Simulation summary

Q: What does PBE+D3 give for an isolated sheet of Sb2 Sn1 Te4?
A: The electron affinity is 4.07 eV.

Task: estimate the DFT (LDA) result for an isolated sheet of Ge2 P3 Si1 in Cm (2-layer-thick film).
Answer: electron affinity 4.31 eV

Task: estimate the rVV10 result for an isolated sheet of Mo2 S1 Se3 in C2/m (2-layer-thick film).
Answer: electron affinity 4.00 eV

Q: What does DFT (LDA) give for the (001) surface of Al4SiO8 in C2/m (14.8 Å film)?
A: The electron affinity is 4.44 eV.

Task: estimate the DFT (LDA) result for the (110) surface of Al1 K1 O6 Ti2 in Amm2 (4.3 Å slab).
Answer: electron affinity 3.42 eV

Task: estimate the HSE06@PBE result for a (11-20) film of LiInS2 (about 8 Å thick (on the ordered crystal's own axes), with Se for the outermost S).
Answer: electron affinity 3.58 eV

Q: What does revPBE give for the (100) surface of B3 N1 P2 in Imm2 (9.0 Å slab)?
A: The electron affinity is 4.48 eV.

Experiment gives InSe (layered, R3m) an electron affinity of 4.45 eV (few layers).
Q: What does DFT (LDA) give for an isolated sheet of beta-indium monoselenide (number of layers: 1)?
A: The electron affinity is 4.75 eV.

Q: What does DFT-PBEsol give for the (010) surface of Al2 As1 Ga2 P3 in Cm (9.8 Å slab)?
A: The electron affinity is 4.43 eV.

Task: estimate the DFT-PBEsol result for neutral V_Se in a sheet of gallium selenide (cell size N_atoms = 64).
Answer: electron affinity 4.51 eV

Q: What does WC give for an isolated sheet of Mo1 S1 Te1 in R3m (number of layers: 1) (remark: doubtful)?
A: The electron affinity is 3.41 eV.

Q: What does DFT (LDA) give for an isolated sheet of S1 Se1 Sn1 in P3m1 (3-layer-thick film) (remark: doubtful)?
A: The electron affinity is 5.45 eV.